Calculated properties

r2SCAN meta-GGA predicts that Ag₂Hg₂SiS₅ (#81) has a volume per atom of 23.1 Å^3/atom. r2SCAN meta-GGA gives Ti₄RuO₁₀ (#136) a volume per atom of 10.5 Å^3/atom. DD-r2SCANH with spin-orbit coupling gives PbCdS₂ (#227) a minimum direct energy gap less the fundamental gap with the dielectric-dependent hybrid DD-r²SCANH of 0.26 eV. r2SCAN+rVV10 predicts that Cd₄(OH)S₃Cl (#11) has an E_form of -0.96 eV per atom. r2SCAN meta-GGA predicts that the (0001) NiPd₂ surface (#164) has a work function Φ of 4.62 eV. r2SCAN+rVV10 gives ordered RbTe₀.₅Se₀.₅ (#59) an E_form of -1.02 eV per atom. r2SCAN+rVV10 gives Al₂SbAsO₈ (#3) a theoretical density of 5.60 g/cm^3, a formation energy with respect to competing phases of 32 meV/atom and a cohesive energy of 5.29 eV per atom. r2SCAN meta-GGA gives TiSi₂O₆ (#15) a theoretical density of 3.17 g/cm^3, a formation energy with respect to competing phases of 24 meV/atom and a cohesive energy of 6.55 eV per atom. r2SCAN meta-GGA gives the (310) Ta₃O surface (#12) a work function Φ of 4.56 eV. r2SCAN meta-GGA predicts that Co₄Sc₃Cr₂V₃O₁₆ (#4) has an incompressibility of 180 GPa. r2SCAN meta-GGA predicts that V₄AlSi₂As₅ (#35) has a calculated energy gap of 0.00 eV. r2SCAN meta-GGA predicts that Sr3Rh2O9 (R-3c) has a modulus of elasticity in shear of 28 GPa and a Young's modulus of 76 GPa. HSE06 hybrid DFT predicts that Mg₉Sb₂Te₆ (#164) has a calculated minimum direct energy gap of 1.86 eV. r2SCAN meta-GGA predicts that Li₂Mg₂₂N₇F₂₅ (#123) has a theoretical density of 3.15 g/cm^3, a formation energy with respect to competing phases of 38 meV/atom and a cohesive energy of 4.58 eV per atom. HSE06 hybrid DFT gives reidite (ZrSiO4) (I41/a) a HSE06 bulk modulus of 249 GPa, a G_HSE06 of 116 GPa and a HSE06 Young's modulus of 300 GPa. Measurements on ZrSiO4 (I41/amd) find a shear modulus of 109.3 GPa (single crystal, 295 K, Voigt-Reuss-Hill average of measured adiabatic elastic constants). Measurements on ZrSiO4 (phase not stated) find a bulk modulus of 228 GPa. Measurements on ZrSiO4 (zircon, I41/amd) find a Young's modulus of 206 GPa. r2SCAN+rVV10 predicts that the (321) Ba₄P₂S surface (#122) has a surface formation energy of 0.71 J m-2. the study of adsorption in HSE06 (starting from r2SCAN's structures) gives the (001) surface of Hf3ZrO8 (I-42m) (remark: on one of two sides that nearly tie) a HSE06-calculated fluorine adsorption energy ΔE_F of 1.40 eV. r2SCAN+U predicts that Ba₃Mo₂O₈ (#5) has a maximum on-site magnetic moment of 0.42 μ_B, a volume magnetization μ_0M of 0.00 T and a lowest energy among non-FM spin configurations, referenced to FM of -1 meV per magnetic atom. r2SCAN meta-GGA predicts that ScIrO₃ (#148) has a modulus of elasticity in shear of 70 GPa and a Young's modulus of 189 GPa. r2SCAN meta-GGA predicts that the (010) surface of HfCu (Cmcm) has a surface formation energy of 1.81 J m-2. r2SCAN meta-GGA predicts that the (010) monoclinic Ga₂S₃ surface (#9) (another cut) has a surface formation energy of 0.52 J m-2. r2SCAN meta-GGA predicts that Y₈ThC₂N₄F₆ (#8) has a magnetic moment per atom of 0.00 μB/atom. HSE06 hybrid DFT predicts that Bi(TeO₃)I (#31) has a magnetic moment per atom of 0.00 μB/atom. r2SCAN+rVV10 predicts that Li3GeSe3 (R-3) has a magnetic moment per atom of 0.00 μB/atom.